Benchmark for C16H10HgN4S4 (C2)

### Volume
| source | value | notes |
|---|---|---|
| r²SCAN+rVV10 | 12.13 Å³/atom | calculated |
| r²SCAN+D3(BJ) | 12.28 Å³/atom | calculated |
| MACE-MPA-0+D3(BJ) (machine-learned potential) | 12.47 Å³/atom | calculated |
| rVV10 | 12.27 Å³/atom | calculated |
| r²SCAN+D4 | 12.39 Å³/atom | calculated |
| PET-OMAD-S+D3(BJ) (machine-learned potential) | 11.55 Å³/atom | calculated |
| HSE06+D3 | 12.87 Å³/atom | calculated |
| expt. | 12.51 Å³/atom | 105 K, diffraction |